Calculated properties

Within optB88-vdW, antiperovskite Sc$_{3}$BIn (Pm-3m) is found to have a volume of 20 A^3/atom. In experiments on it, the volume is 18.96 Å³/atom (diffraction).